Computed values

When the (001) surface of Au4Cu (C2/m) (11.7 Å film) is calculated with PBEsol, the electron work function is 5.3 eV.
When the (010) surface of ZrTi7N4 (Amm2) (3.5 Å film) is calculated with PBE, the electron work function is 3.7 eV.
When the barium silicide(11-20) surface (P6/mmm, No. 191) (6.1 Å thick layer) is calculated with PBEsol, the electron work function is 3.2 eV.
We ran PBE on the (10-10) surface of Be2Cr (P63/mmc) (3.6 Å film) (remark: doubtful) and found that its electron work function is 4.6 eV.
We ran LDA on the PbSiGe2(11-20) surface (P3m1, No. 156) (10.6 Å thick layer) and found that its electron work function is 4.4 eV.
When the MoW3Si8(0 1 0) surface (Immm, No. 71) (3.9 Å thick layer) is calculated with PBE, the electron work function is 4.5 eV.
As measured, Ga (Cmce) has a work function of 4.32 eV (polycrystal, photoelectric effect). When the α-elemental gallium(0 0 1) surface (11.2 Å thick layer) is calculated with PBEsol, the electron work function is 4.1 eV.
When the AlAgCo4Ti2(1 0 0) surface (Cmmm, No. 65) (9.1 Å thick layer) is calculated with PBE, the electron work function is 4.2 eV.
When the PdFeSi2(0 0 1) surface (P21, No. 4) (14.0 Å thick layer) is calculated with LDA (remark: doubtful), the electron work function is 4.8 eV.
When the hexagonal lithium zinc antimonide(10-10) surface (P63mc, No. 186) (3.9 Å thick layer) is calculated with PBE, the electron work function is 4.2 eV.
When the NiPtFeMn(11-20) surface (R3m, No. 160) (8.0 Å thick layer) is calculated with PBEsol (remark: not the ground state), the electron work function is 4.5 eV.
We ran r²SCAN on a (110) film of In (about 13 Å thick, with W for the outermost In) and found that its electron work function is 5.2 eV.
We ran r²SCAN on the gold dioxide(0 0 1) surface (I41/amd, No. 141) (11.8 Å thick layer) and found that its electron work function is 6.6 eV.
When the (11-20) surface of ScB2 (P6/mmm) is measured, the work function is 5 eV (single crystal, (11-20) face, synchrotron X-ray photoemission). When the AlB2-type scandium diboride(11-20) surface (6.3 Å thick layer) is calculated with AM05, the electron work function is 3.5 eV.
When the SnCdRh2(1 1 0) surface (Fm-3m, No. 225) (9.0 Å thick layer) is calculated with PBE, the electron work function is 4.7 eV.
We ran PBE+D3(BJ) on the (0001) surface of Au3Mg2 (P-3m1) (11.2 Å film) and found that its electron work function is 3.5 eV.